At the PBEsol level, ordered MgS0.25Te0.75 in Cm (biaxial ε∥ = -1%, (001) plane) shows a cell volume per atom of 30.0 Å3/atom.
At the PBEsol+D3(BJ) level, AgBiIn2S2 in I-4m2 shows a cell volume per atom of 27.1 Å3/atom.
At the WC level, SbSeY2 in R-3m shows a cell volume per atom of 25.9 Å3/atom.
At the SOGGA11-X level, CdMg2Te3 in Cmc21 shows a cell volume per atom of 34.7 Å3/atom.
At the PBEsol level, SiTiZn2 in P4/mmm (biaxial ε∥ = +2%, (001) plane) shows a cell volume per atom of 14.2 Å3/atom.
According to r2SCAN, Pd3Ru in Pm-3m has a cell volume per atom of 14.5 Å3/atom.
According to r²SCAN+D4, CdCuMgSe4Zn in I-4 (under 2 GPa) has a cell volume per atom of 23.4 Å3/atom.
According to PET-OMat-S (machine-learned potential), Cd3Hg2Se5 in R3m (+1% biaxial strain in the (10-10) plane) has a cell volume per atom of 30.6 Å3/atom.
According to r2SCAN, CoPdRh2 in I-4m2 has a cell volume per atom of 13.7 Å3/atom.
At the PBEsol level, ordered Al0.5In0.5Sb in P-4m2 shows a cell volume per atom of 31.7 Å3/atom.
At the r²SCAN+rVV10 level, Cr3IrN in Pm-3m (remark: doubtful: the cells may be in different spin or electronic states, so their differences needn't come from the stated change) shows a cell volume per atom of 10.8 Å3/atom.
At the HSE03 level, YOs2GeAs in I4mm shows a cell volume per atom of 17.6 Å3/atom.
According to vdW-DF, HfZrS2Te2 in P-3m1 has a cell volume per atom of 28.8 Å3/atom.
According to PET-OMAD-S (machine-learned potential), AgSn2 in Fm-3m (biaxial ε∥ = -1.6%, (111) plane) has a cell volume per atom of 24.6 Å3/atom.
According to PBEsol, Be3CdS3Se in R3m has a cell volume per atom of 17.1 Å3/atom.
At the PET-OMat-S (machine-learned potential) level, RbS2Y in P63/mmc shows a cell volume per atom of 27.6 Å3/atom. Measurements on RbS2Y (R-3m) find a volume of 26.95 Å³/atom (302 K, diffraction).
According to r2SCAN, 2H-AlCuO2 in P63/mmc (uniaxial [1-100] strain of -3%) has a cell volume per atom of 9.7 Å3/atom. Experimentally, unstrained AlCuO2 (P63/mmc) has a volume of 9.99 Å³/atom (diffraction).
At the r2SCAN level, CoNi in Fddd shows a cell volume per atom of 10.6 Å3/atom.
According to HSE06, alpha-Sn in Fd-3m has a cell volume per atom of 35.2 Å3/atom. Experimentally, it has a volume of 34.19 Å³/atom (diffraction).
At the LDA level, Cu4Ga2NiPt5 in C2/m (under 12 GPa) shows a cell volume per atom of 12.4 Å3/atom.
According to PBEsol, BaMgZnGa2 in I-4m2 has a cell volume per atom of 23.0 Å3/atom.
At the PBEsol level, 2H-BaNiO3 in P63/mmc shows a cell volume per atom of 12.9 Å3/atom. In experiments on it, the volume is 13.20 Å³/atom (diffraction).
At the HSE06 level, Al5As2BiP2 in R3m shows a cell volume per atom of 23.5 Å3/atom.
According to PBEsol, NbPt3W2 in P4/mmm has a cell volume per atom of 15.3 Å3/atom.